With PBE0, we obtain for a neutral manganese-on-phosphorus antisite defect in Ag3MnP2O8 (P-1) (42-site supercell) a theoretical widest gap near the Fermi level of 3.284 eV, a theoretical gap between filled and empty levels of 3.284 eV, a net spin moment of the cell of 14 μB and a largest spin moment on one atom of 3.507 μB.
Calculations on phosphorus substituting for arsenic (site 3 of 3) in In2Al2As3Sb (Pmm2) (1-in-12 replacement) with HSE06 yield a theoretical widest gap near the Fermi level of 1.052 eV and a theoretical gap between filled and empty levels of 1.052 eV.
Calculations on indium substituting for silicon in Ag3SiF7 (Cm) (1-in-4 replacement) with HSEsol yield a theoretical widest gap near the Fermi level of 2.306 eV, a theoretical gap between filled and empty levels of 0.037 eV, a net spin moment of the cell of 1 μB and a largest spin moment on one atom of 0.245 μB.
With HSEsol, we obtain for KZn2BO3Br2 (R32) a theoretical widest gap near the Fermi level of 5.147 eV and a theoretical gap between filled and empty levels of 5.147 eV. Experimentally, it has an optical gap of 5.93 eV (UV absorption).
With optB86b-vdW, we obtain for chlorine substituting for fluorine in SrHF (P4/nmm) (1-in-8 replacement) a theoretical widest gap near the Fermi level of 2.798 eV and a theoretical gap between filled and empty levels of 2.798 eV.
With HSE06, we obtain for tungsten substituting for tantalum in Ba3Ta2O8 (R-3m) (1-in-4 replacement) a theoretical widest gap near the Fermi level of 5.344 eV, a theoretical gap between filled and empty levels of 0.000 eV, a net spin moment of the cell of 1 μB and a largest spin moment on one atom of 0.690 μB.
Calculations on Ca3Sn2O7 (Cmc2_1) with HSE06 yield a theoretical widest gap near the Fermi level of 4.469 eV and a theoretical gap between filled and empty levels of 4.469 eV.
Calculations on rhodium substituting for copper in chalcopyrite CuInS2 (1-in-8 replacement) with HSE06 (remark: doubtful: the run may have ended in a false, metastable or unconverged electronic or spin state) yield a theoretical widest gap near the Fermi level of 0.749 eV and a theoretical gap between filled and empty levels of 0.000 eV. As measured, undoped CuInS2 (tetragonal, I-42d) has a band gap of 1.5 eV (direct).
With rVV10, we obtain for a neutral oxygen vacancy (site 4 of 8) in Mg3Sn5O8 (Pm) (32-site supercell) a theoretical widest gap near the Fermi level of 0.566 eV and a theoretical gap between filled and empty levels of 0.566 eV.
Calculations on Au5BiS4 (P-1) with HSE06 yield a theoretical widest gap near the Fermi level of 0.718 eV and a theoretical gap between filled and empty levels of 0.718 eV.
With PBEsol, we obtain for a neutral radium vacancy in Li2RaSiS4 (I-42m) (32-site supercell) a theoretical widest gap near the Fermi level of 2.908 eV and a theoretical gap between filled and empty levels of 0.000 eV.
With evGW@r²SCAN, we obtain for SrZrGeO5 (C2/c) a theoretical widest gap near the Fermi level of 6.507 eV and a theoretical gap between filled and empty levels of 6.507 eV.